| Compound | Space group | Case | Theory | Remark | Result | lab value |
|---|---|---|---|---|---|---|
| MoWO6 | P4mm | - | WC | doubtful: the cell and its end members may not have kept one structure | energy of mixing from WO3 and MoO3 in the P4/nmm structure 2.887 meV/atom | - |
| monoclinic lanthanum niobate | - | Fe_{Nb}, sublattice concentration 1/4 | CAM-B3LYP | doubtful | calculated widest gap near the Fermi level 5.539 eV | undoped LaNbO4 (monoclinic fergusonite, C2/c): band gap 4.35 eV (powder, UV-vis diffuse reflectance) |
| Ga2Al3N2P3 | P1 | Si_{Al} (site 2 of 3), sublattice concentration 1/9 | r²SCAN | doubtful | substitution energy 1.51 eV | - |
| MgLa2Al7 | P-4m2 | Cd_{Al} (site 1 of 5), sublattice concentration 1/28 | SOGGA | - | density of states within about 0.4 eV of the Fermi level 0.445 states/eV per atom | - |
| Mg2CdHg2Te5 | C222 | - | r²SCAN | - | electron effective mass 0.10 electron masses | - |
| La2Pd3AgP4 | C222 | Au substituting for Pd (4-fold site), 1 in 9 | HSE | - | substitution energy 0.99 eV | - |
| Zr3Co2Ga4 | P-6 | neutral Co-on-Ga antisite (12-fold site), 27-atom cell | GGA-PBEsol | - | density of states within about 0.4 eV of the Fermi level 0.669 states/eV per atom; spin polarisation near the Fermi level -4.94 %; net spin moment of the cell 1.153 μB; largest spin moment on one atom 0.940 μB | - |
| MgLa2FeSe3S3 | R3 | - | PBEsol+DMFT | - | largest lasting moment of a d shell in the paramagnet 1.599 μB; largest instantaneous moment of a d shell 2.085 μB; mass enhancement of the quasiparticles 2.982 | - |
| VCrIrSi | F-43m | - | GGA-PBEsol | - | formation energy -0.50 eV per atom | - |
| MgZn3SSe3 | Cm | (010) surface, 6.0 Å film | PET-OMAD-S (machine-learned potential) | - | surface energy 0.43 J/m² | - |
| ZnAlNO | Pca21 | C_{N}, sublattice concentration 1/8 | DFT-LDA | - | net spin moment of the cell 1 μB; largest spin moment on one atom 0.564 μB | - |
| LaVOSe2 | C2/m | Co_{V} (12-fold site), sublattice concentration 1/6 | r²SCAN | - | lattice constant a 11.69 Å; lattice constant b 3.905 Å; lattice constant c 8.492 Å; mean distance from the doped site to its 2 nearest neighbours 2.067 Å; change in volume per atom -0.138 % | - |
| Mg2Cd4Se3Te3 | Cm | Sb_{Mg} (next to 3 Se and 1 Te), sublattice concentration 1/6 | CAM-B3LYP | doubtful | calculated widest gap near the Fermi level 3.284 eV | - |
| HgZn2Te3(100) slab | I-4m2 | 4.4 Å thick | r²SCAN | - | electron affinity 3.44 eV | - |
| MoCoGe4 | Pmc21 | Mo_{i}⁰, 24-atom supercell, referenced to the pure elements | r²SCAN+rVV10 | - | formation energy 3.30 eV | - |
| indium nitride | F-43m | Pt_{In}, sublattice concentration 1/27 | r²SCAN+rVV10 | - | substitution energy 4.28 eV | - |
| ordered AlP0.75As0.25 | P-4m2 | Si_{Al} (next to 4 P), sublattice concentration 1/16 | r²SCAN | doubtful | net spin moment of the cell 0.481 μB; largest spin moment on one atom 0.067 μB | - |
| Ba4B2N4O | Cmce | Sr_{Ba} (10-fold site), sublattice concentration 1/16 | HSE | - | calculated widest gap near the Fermi level 3.990 eV; calculated gap between filled and empty levels 3.990 eV | - |
| Ga2Al3BN6 | R3 | neutral Al vacancy, 48-atom cell | optB88-vdW | - | net spin moment of the cell 3 μB; largest spin moment on one atom 0.494 μB | - |
| Co3Ni5 | Pmm2 | - | r²SCAN+rVV10 | - | density of states within about 0.4 eV of the Fermi level 1.040 states/eV per atom; spin polarisation near the Fermi level -74.07 %; largest spin moment on one atom 1.988 μB | - |
| Sn2NiF6 | P-3 | two-dimensional (2D) nanosheet, 2-layer | HSE | - | electron effective mass 1.29 electron masses | - |
| Sr2Fe3O3S2 | Pbam | N_{S}, sublattice concentration 1/8 | r²SCAN | - | density of states within about 0.4 eV of the Fermi level 0.215 states/eV per atom; spin polarisation near the Fermi level -89.08 %; net spin moment of the cell 49 μB; largest spin moment on one atom 3.612 μB | - |
| diniobium carbide | P-3m1 | Y_{Nb}, sublattice concentration 1/18 | GGA-PBEsol | - | density of states within about 0.4 eV of the Fermi level 0.573 states/eV per atom | - |
| Zn3CdGe2Pb2As8 | C2 | - | AM05 | - | density of states within about 0.4 eV of the Fermi level 0.159 states/eV per atom | - |